First-principles data

formula & symmetry & case & measured & method & result \\
\hline
tetragonal NiMo₂O₆ & P4₂/mnm & - & - & r2SCAN+U & formation energy -1.76 eV/atom \\
hexagonal lanthanum disilicide & P6/mmm & - & - & r2SCAN & magnetic moment 0.00 μB/atom \\
monoclinic Tl₂Hg₃Ge₂Se₈ & C2 & - & - & r2SCAN+rVV10 & formation energy -0.35 eV/atom \\
rhombohedral K₂PbBe₂F₈ & R-3m & - & volume = 13.55 Å³/atom (diffraction) & PBE & volume 14.2 Å³/atom \\
trigonal Eu₂IF₃ & P-3m1 & - & - & r2SCAN+rVV10 & formation energy -3.58 eV/atom \\
monoclinic chromium(III) arsenate & P2₁/c & - & - & PBE+U & volume 9.9 Å³/atom \\
NbNiAs2 & Pnma & no spin & - & r2SCAN & density 8.11 g/cm³; cohesive energy 4.75 eV/atom; states at Fermi level 0.376 per eV per atom \\
cubic Y₃Au₃Sb₄ & I-43d & - & - & r2SCAN & formation energy -0.93 eV/atom \\
orthorhombic ThMnNi₄ & Cmmm & - & - & r2SCAN & density 9.99 g/cm³; cohesive energy 5.00 eV/atom; states at Fermi level 0.485 per eV per atom \\
eta-uranium(VI) oxide & - & - & density = 8.85 g/cm³ (η, X-ray) & r2SCAN+rVV10 & density 8.99 g/cm³; energy above competing phases -82 meV/atom; cohesive energy 6.88 eV/atom \\
trigonal Rb₃V₅O₁₄ & P31m & - & - & r2SCAN+U & calculated band gap 2.48 eV \\
monoclinic K₃SrTlSn₃ & Cc & - & - & r2SCAN & formation energy -0.38 eV/atom \\
tetragonal cadmium tin arsenide & P-4m2 & - & - & r2SCAN & volume 28.3 Å³/atom \\
Ba2YReO6 & Fm-3m & - & - & r2SCAN & formation energy -2.93 eV/atom \\
LiFeMoO4 & Imma & - & - & r2SCAN+U & formation energy -1.94 eV/atom \\
hexagonal CsSmSe₂ & P6₃/mmc & - & - & r2SCAN & formation energy -2.02 eV/atom \\
tetragonal Li₂Mn(O₂)(PO₄) & P4₂/m & - & - & r2SCAN+U & largest atomic moment 3.48 μB; magnetisation 0.00 T; lead of parallel spins over the best other order -18 meV per magnetic atom \\
tetragonal YMn₂Ge₂ & I4/mmm & - & density = 6.63 g/cm³ (ThCr2Si2 type, powder, 293 K, from lattice constants, neutron diffraction) & r2SCAN & density 6.31 g/cm³; energy above competing phases -83 meV/atom; cohesive energy 4.26 eV/atom \\
rhombohedral LiCaN & R-3m & - & LiCaN (Pnma): formation enthalpy = -217 kJ/mol (powder, high-temperature oxide melt drop solution calorimetry) & r2SCAN & formation energy -0.67 eV/atom \\
cubic Ca₂MgAg & Fm-3m & - & - & r2SCAN & formation energy -0.12 eV/atom \\
cubic Mn₇InO₁₂ & Im-3 & - & - & r2SCAN & magnetic moment 1.36 μB/atom \\
monoclinic potassium chlorate(VII) & C2/c & - & - & PBEsol, harmonic & lowest optical phonon at Γ (negative if imaginary) by PBEsol 39 cm⁻¹; highest phonon at Γ without the LO shift by PBEsol 1143 cm⁻¹; lowest phonon among the waves that double the cell (negative if imaginary) by PBEsol 6 cm⁻¹; most imaginary phonon (negative, or 0 if there is none) by PBEsol 0 cm⁻¹; top of the phonon spectrum by PBEsol 1174 cm⁻¹; mean phonon frequency by PBEsol 426 cm⁻¹ \\
monoclinic La(CN₂)Cl & P2₁/m & - & - & PBE & formation energy -1.24 eV/atom \\
Mg(ClO4)(O2) & F222 & - & - & r2SCAN & density 2.80 g/cm³; energy above competing phases 243 meV/atom; cohesive energy 3.06 eV/atom \\
rhombohedral Be₃Ti₅Ta₂N₉ & R3m & - & - & r2SCAN & calculated band gap 0.00 eV \\
cubic Co₂ZrIn & Fm-3m & - & - & PBEsol & volume 14.8 Å³/atom \\
monoclinic NbTcO₄ & C2/m & - & - & r2SCAN & largest atomic moment 1.08 μB; magnetisation 0.00 T; size of the spin polarisation at Fermi level 0.0 %; lead of parallel spins over the best other order -27 meV per magnetic atom \\
AgSrSF & P4/nmm & - & - & r2SCAN & calculated least direct gap 1.70 eV \\
tetragonal Mn₅Ir₃N & P4/mmm & - & - & r2SCAN & density 12.61 g/cm³; energy above competing phases 38 meV/atom; cohesive energy 5.15 eV/atom; states at Fermi level 0.66 per eV per atom \\
Rb2S3 & Cmc21 & - & volume = 30.28 Å³/atom (diffraction) & r2SCAN+rVV10 & volume 29.5 Å³/atom \\
K3LuBr6 & R3 & - & - & HSE06 & calculated band gap 5.80 eV \\
Rb3Mg2HgBi3 & Cmme & - & - & r2SCAN+rVV10 & density 5.93 g/cm³; energy above competing phases 30 meV/atom; cohesive energy 2.12 eV/atom \\